Calculated properties

Task: estimate the r2SCAN result for the Sc-Mn compound ScMn5 (F-43m, No. 216) (remark: not the ground state; doubtful).
Answer: magnetization M 1.65 μB per atom

Task: estimate the HSE06 result for Na2LiCe3S6 (sodium lithium cerium sulfide) (C2/m, No. 12).
Answer: magnetization M 0.25 μB per atom

Task: estimate the HSE06 result for Co2MnSb (Fm-3m) (on the lattice of Co2MnGa).
Answer: magnetization M 1.51 μB per atom

Q: What does PBEsol+SOC give for CaNi4O8 (calcium nickel oxide) (R-3m, No. 166)?
A: The magnetization M is 0.14 μB per atom.

Q: What does r2SCAN+SOC give for FeGa2S4 (P-42m) (remark: not the ground state)?
A: The magnetization M is 0.57 μB per atom.

Q: What does r2SCAN+rVV10 give for CrPt5 (P4/mmm)?
A: The magnetization M is 0.39 μB per atom.

Q: What does HSE06 give for the Mn-Pd-Ni compound MnPdNi2 (C2/m, No. 12) (remark: doubtful: it relaxed to a cell whose proportions differ from the given one's by over 8%)?
A: The magnetization M is 1.51 μB per atom.

Q: What does r2SCAN+SOC give for the Cr-Pb compound CrPb2 (I4/mmm, No. 139) (remark: not the ground state)?
A: The magnetization M is 1.37 μB per atom.

Q: What does HSE06 give for SrCu3O4 (strontium copper oxide) (Cmmm, No. 65) (-1.5% uniaxial strain along [010]) (remark: doubtful)?
A: The magnetization M is 0.12 μB per atom.

Task: estimate the PBEsol+SOC result for MnCoNi2Te8 (C2/m) (remark: not the ground state).
Answer: magnetization M 0.23 μB per atom

Task: estimate the r2SCAN result for the La-Rh-Co compound LaRhCo2 (R-3m, No. 166).
Answer: magnetization M 0.86 μB per atom

Task: estimate the PBEsol result for tetragonal Mn3Ge (remark: not the ground state).
Answer: magnetization M 1.16 μB per atom
As measured, it has a saturation moment per atom of 0.23 μB (D0_22, 298 K, composition Mn3.4Ge).

Task: estimate the AM05 result for hexagonal MnCoGe (P63/mmc, No. 194) (+0.8% biaxial strain in the (10-10) plane).
Answer: magnetization M 1.10 μB per atom
In the lab, MnCoGe (hexagonal Ni2In-type, P63/mmc) shows a saturation moment per atom of 0.9267 μB (literature measurement).

Q: What does r2SCAN give for MnSnF6 (manganese tin fluoride) (R-3, No. 148) (remark: not the ground state)?
A: The magnetization M is 0.62 μB per atom.

Task: estimate the SCAN result for FeCoNi2 (P4/mmm) (-2% biaxial strain in the (001) plane).
Answer: magnetization M 1.46 μB per atom

Q: What does HSE06+SOC give for ordered NdP0.5Sb0.5 (P4/mmm, No. 123) (remark: not the ground state)?
A: The magnetization M is 1.49 μB per atom.